{"compound": "(11-20)-oriented AlB2GaN4 surface", "space_group": "P3m1, no. 156", "system": "film thickness 7.2 Å", "method": "DFT (PBE)", "ionization potential [eV]": 5.07}
{"compound": "(110)-oriented zircon-type yttrium orthoarsenate surface", "space_group": "I4_1/amd, no. 141", "system": "film thickness 7.5 Å", "method": "HSE06@PBE", "ionization potential [eV]": 8.86}
{"compound": "sodium manganese chloride Na2MnCl4", "space_group": "Pbam, no. 55", "system": "(010)-oriented surface, film thickness 5.9 Å", "method": "BLYP", "ionization potential [eV]": 4.78}
{"compound": "SnO", "space_group": "Pmn21", "system": "sheet, 2 layers", "experiment": "SnO (P4/nmm): ionisation energy = 4.65 eV (film, p-type, measured in air, photoelectron spectroscopy in air)", "method": "PBE+D3(BJ)", "ionization potential [eV]": 5.13}
{"compound": "AlSb", "space_group": "F-43m", "system": "(110) surface, 13.1 Å film", "experiment": "ionisation energy = 5.15 eV (single crystal, (110) face, photoelectric threshold)", "method": "vdW-DF-C09", "ionization potential [eV]": 4.77}
{"compound": "zinc metasilicate (ZnSiO3)", "space_group": "C2/m, no. 12", "system": "(001)-oriented surface, film thickness 11.0 Å", "method": "DFT-LDA", "ionization potential [eV]": 8.00}
{"compound": "ruthenium arsenide RuAs4", "space_group": "P2_1/c, no. 14", "system": "(010)-oriented surface, film thickness 10.2 Å", "method": "HSE06 hybrid DFT", "remark": "doubtful: the step to a band edge, which was taken from another method's bands, may not hold here", "ionization potential [eV]": 5.28}
{"compound": "Sn2GeSi", "space_group": "R3m", "system": "(11-20) surface, 6.4 Å film, hydrogen-capped", "method": "DFT (PBEsol)", "ionization potential [eV]": 4.63}
{"compound": "delta-gallium monoselenide", "system": "atomically thin sheet, 1 ML", "experiment": "GaSe (phase not stated): ionisation energy = 5.4 eV", "method": "DFT-LDA", "ionization potential [eV]": 5.98}
{"compound": "red copper oxide (Cu2O)", "space_group": "Pn-3m, no. 224", "system": "(111)-oriented surface, film thickness 10.0 Å", "experiment": "ionisation energy = 5.78 eV ((111) face, 90 K, 6 eV laser photoemission)", "method": "vdW-DF-C09", "ionization potential [eV]": 4.93}
{"compound": "(100)-oriented Ge4Si surface", "space_group": "C2/m, no. 12", "system": "H-terminated 11.4 Å slab", "method": "DFT (PBE)", "remark": "doubtful: the cell's symmetry or starting geometry may have kept it from a lower structure", "ionization potential [eV]": 4.52}
{"compound": "CsCl", "system": "(001) film, about 14 Å thick, with Ag for the outermost Cs", "method": "HSE06 hybrid DFT", "ionization potential [eV]": 7.87}
{"compound": "(11-20)-oriented CdPbSSe surface", "space_group": "R3m, no. 160", "system": "film thickness 8.3 Å", "method": "DFT (PBE)", "ionization potential [eV]": 4.97}
{"compound": "(010)-oriented GeO4Ti surface", "space_group": "Cmmm, no. 65", "system": "film thickness 9.6 Å", "method": "PW91", "ionization potential [eV]": 7.49}
{"compound": "HfPt2S6", "space_group": "P-31m", "system": "sheet, 2 layers", "method": "HSE06@PBE", "ionization potential [eV]": 6.74}
{"compound": "Sb2Se2Te", "space_group": "R-3m, no. 166", "system": "atomically thin sheet, 1 ML", "method": "r2SCAN+D4", "ionization potential [eV]": 5.58}
{"compound": "In2GaSb3", "space_group": "I-4m2", "system": "(100) surface, 6.9 Å film", "method": "HSE06 hybrid DFT", "ionization potential [eV]": 4.94}
{"compound": "MgZn3O4", "space_group": "R3m", "system": "(11-20) surface, 6.4 Å film", "method": "DFT (PBE)", "ionization potential [eV]": 5.69}
{"compound": "(010)-oriented CdHg4Se4Te surface", "space_group": "Imm2, no. 44", "system": "film thickness 9.0 Å", "method": "PBE+D3(BJ)", "ionization potential [eV]": 5.25}
{"compound": "yttrium scandium indium nitride YScInN3", "system": "film with its surfaces parallel to the (010) planes, thickness ≈ 7 Å, indices referred to the ordered cell, La substituted for the outermost Y", "method": "DFT (PBEsol)", "ionization potential [eV]": 3.43}
{"compound": "1T-SSeSn", "system": "atomically thin sheet, 3-layer", "method": "DFT-LDA", "remark": "doubtful", "ionization potential [eV]": 6.41}
{"compound": "(11-20)-oriented AlAsBSb surface", "space_group": "R3m, no. 160", "system": "film thickness 3.9 Å", "method": "DFT (PBE)", "ionization potential [eV]": 5.29}
{"compound": "mercury zinc selenide HgZnSe2", "space_group": "P3m1, no. 156", "system": "(11-20)-oriented surface, film thickness 4.2 Å", "method": "DFT (PBE)", "ionization potential [eV]": 5.82}
{"compound": "(100)-oriented CCl2N2Sr2 surface", "space_group": "C2/m, no. 12", "system": "film thickness 14.3 Å", "method": "HSE06@PBE", "ionization potential [eV]": 5.42}